Pd4GeSi (space group C2/m) | DFT-PBEsol | mean distance from the Pd site to its 10 nearest neighbours 2.708 Å
orthorhombic ordered Hf0.25Zr0.75Se2 (space group Cmmm) | SevenNet-l3i5 (machine-learned potential) (remark: doubtful: it relaxed to a cell whose proportions differ from the given one's by over 8%) | formation energy -1.08 eV/atom
bismuth chloride, two-dimensional crystal, at the lattice parameters of YCl3 | HSEsol | calculated band gap 4.38 eV
Y2RhZn (space group P4/mmm) | WC | formation energy -0.60 eV/atom
A-lanthanum oxide, +3% isotropic strain within the (0001) plane | DFT-PBEsol | strain normal to the (0001) plane -3.964 %
tetragonal SbNiO3 (space group P4mm) | DFT (r2SCAN) | density of states within about 0.2 eV of the Fermi level 0.359 states/eV per atom
cubic vanadium carbide (space group Fm-3m), at the lattice parameters of TiC | DFT-PBEsol (remark: without LO-TO splitting) | highest zone-center phonon 431 cm-1
rock-salt CrN (space group Fm-3m) | DFT-PBE (remark: not the ground state; doubtful) | shear modulus (Hill average) 112.1 GPa | Young's modulus (Hill average) 286.3 GPa | elastic constant C11 396.1 GPa | elastic constant C12 122.9 GPa | elastic constant C44 98.19 GPa | Poisson's ratio (Hill average) 0.277 [expt.: Young's modulus = 400 GPa (B1-NaCl); CrN (Fm-3m): C11 = 540 GPa (film, X-ray diffraction strain analysis of a polycrystalline coating), Poisson's ratio = 0.22 (film)]
gray selenium | DFT-PBE | elastic constant C13 9.22 GPa | elastic constant C33 70.62 GPa | elastic constant C44 11.75 GPa | Poisson's ratio (Hill average) 0.224 [expt.: C13 = 26.2 GPa (hexagonal, single crystal, 300 K), C33 = 74.1 GPa (hexagonal, single crystal, 300 K), C44 = 18.3 GPa (at room temperature, on a single crystal), Poisson's ratio = 0.27 (trigonal, isotropic value calculated from elastic data)]
rhombohedral InBi3S3Se3 (space group R3m) | revPBE+D3(BJ) (remark: doubtful: it includes the strain energy of another functional's geometry) | formation energy -0.50 eV/atom
tetragonal ordered Ba0.5Sr0.5TiO3 (space group P4/mmm), +0.75% isotropic strain within the (100) plane | DFT-PBE (remark: doubtful) | hole mass (harmonic mean over directions) 1.121 m_e
HfWTi2O8 (space group Pmmm), +1.6% biaxial strain in the (001) plane | DFT-PBEsol | volume 11.4 Å³/atom
monoclinic GeSi2 (space group C2/m), [100] axis strained by +3%, remaining dimensions unchanged | DFT (LDA) | calculated smallest direct gap 0.286 eV
monoclinic ZnMn3SSe3 (space group Pm) | PET-OMat-S (machine-learned potential) | lowest optical phonon at the zone centre (negative if imaginary) 46.13 cm⁻¹
hexagonal MoSeTe (space group P-6m2), -3% isotropic strain within the (0001) plane | DFT (LDA) | energy relative to the unstrained cell 26.03 meV/atom | mean in-plane stress, positive in tension -6.732 GPa
orthorhombic rubidium hydroxide (space group Cmcm) | revPBE (remark: without LO-TO splitting) | highest zone-center phonon 3606 cm-1